Computed values

At the LDA level, AgNS3 (R3m) shows a calculated band gap E$_{g}$ of 0.00 eV.
At the PBEsol+U level, rhombohedral CsLaS$_{2}$ (R$\bar{3}$m) shows a calculated band gap E$_{g}$ of 2.34 eV.
According to mBJ, rhombohedral MgCd$_{4}$S$_{5}$ (R3m) (biaxially strained by -2.4% in the (11$\bar{2}$0) plane) has a calculated band gap E$_{g}$ of 2.76 eV.
At the r2SCAN+D3(BJ)-ATM level, rhombohedral MgGa$_{2}$HfO$_{6}$ (R3) (-1.2% uniaxial strain parallel to [11$\bar{2}$0]) shows a calculated band gap E$_{g}$ of 4.42 eV.
At the PBEsol level, rhombohedral BaCa$_{2}$SeO$_{6}$ (R$\bar{3}$) shows a calculated band gap E$_{g}$ of 2.50 eV.
At the HSE06 level, Fe2Ni4MgHgN2 (I4/mmm) shows a calculated band gap E$_{g}$ of 0.00 eV.
At the HISS level, monoclinic Ag$_{2}$Au$_{4}$In (Cm) shows a calculated band gap E$_{g}$ of 0.00 eV.
According to HSE06, tetragonal Y$_{2}$La$_{2}$O (P4/mmm) has a calculated band gap E$_{g}$ of 0.00 eV.
According to HSE06, 2H-SiC (P63mc) (+1% uniaxial strain along [11-20], other dimensions held) has a calculated band gap E$_{g}$ of 3.20 eV. In experiments on unstrained SiC (2H, P63mc), the band gap is 3.2 eV.
According to rVV10, InTe (C2/m) has a calculated band gap E$_{g}$ of 0.28 eV. Experimentally, InTe (tetragonal TlSe-type, I4/mcm) has a band gap of 0.4 eV (77 K, scanning tunnelling spectroscopy).
At the HSE06 level, orthorhombic HgBiOTe (Cmme) (external pressure of 1.5 GPa) shows a calculated band gap E$_{g}$ of 0.00 eV.
At the PBEsol level, monoclinic Be$_{2}$Cd$_{2}$Se$_{3}$Te (Pm) shows a calculated band gap E$_{g}$ of 0.64 eV.
At the LDA level, rhombohedral In$_{3}$Ga$_{4}$P$_{4}$As$_{3}$ (R3m) (remark: doubtful: the gap is so narrow that the bands may be crossed or inverted) shows a calculated band gap E$_{g}$ of 0.04 eV.
At the LDA level, cubic AlScIrPt (F$\bar{4}$3m) shows a calculated band gap E$_{g}$ of 0.00 eV.
At the r2SCAN0 level, InAl3P2As2 (Amm2) shows a calculated band gap E$_{g}$ of 2.50 eV.
According to HSE06, Ru2Ga3 (I4/mmm) has a calculated band gap E$_{g}$ of 0.00 eV.
According to GLLB-SC, orthorhombic Mg$_{3}$HgS$_{4}$ (Cmmm) has a calculated band gap E$_{g}$ of 1.15 eV.
According to PBEsol+DMFT, tetragonal Mg$_{3}$ZnZr$_{4}$Rh$_{4}$ (I4mm) has a calculated band gap E$_{g}$ of 0.00 eV.
At the HSE06 level, WAgGa (P4/nmm) shows a calculated band gap E$_{g}$ of 0.00 eV.
At the MGGAC level, orthorhombic Al$_{2}$Ga$_{2}$NAs$_{3}$ (Pmm2) shows a calculated band gap E$_{g}$ of 0.87 eV.
At the sX-LDA level, trigonal Ta$_{4}$Se$_{3}$S$_{5}$ (P3m1) (constrained to the Pd$_{4}$Se$_{3}$S$_{5}$ lattice) shows a calculated band gap E$_{g}$ of 0.00 eV.
According to LDA+SOC, hexagonal NbSnS$_{2}$Se$_{2}$ (P$\bar{6}$m2) (external pressure of 1 GPa) has a calculated band gap E$_{g}$ of 0.00 eV.
According to HSE06, hexagonal dimanganese nitride (P6$_{3}$/mmc) ((0001) biaxial strain, ε$_{∥}$ = +3.6%, ε$_{⊥}$ = 0) has a calculated band gap E$_{g}$ of 0.00 eV.
According to TM, hexagonal Ni$_{3}$In$_{2}$Ge (P6/mmm) has a calculated band gap E$_{g}$ of 0.00 eV.
At the HISS level, hexagonal BaCuGa (P$\bar{6}$m2) shows a calculated band gap E$_{g}$ of 0.00 eV.
At the LAK level, Cd4Se3O (P-43m) shows a calculated band gap E$_{g}$ of 0.46 eV.
According to HSE06, wurtz-stannite Ag$_{2}$CdSiS$_{4}$ ((010) biaxial strain, ε$_{∥}$ = +1.6%, ε$_{⊥}$ = 0) has a calculated band gap E$_{g}$ of 2.13 eV. Experimentally, unstrained Ag2CdSiS4 (Pmn21) has a band gap of 2.56 eV (powder, diffuse reflectance).
At the HSE06 level, orthorhombic NbAl$_{5}$ (Amm2) shows a calculated band gap E$_{g}$ of 0.00 eV.
According to HISS, monoclinic AgAl$_{3}$ (P2$_{1}$/m) has a calculated band gap E$_{g}$ of 0.00 eV.
At the PBEsol level, W6RhNi (Pm-3) shows a calculated band gap E$_{g}$ of 0.00 eV.
According to HLE17, tetragonal B$_{2}$PAs (P$\bar{4}$m2) (external pressure of 12 GPa) has a calculated band gap E$_{g}$ of 1.83 eV.
According to LDA, Zn3SSe2 (P3m1) has a calculated band gap E$_{g}$ of 1.36 eV.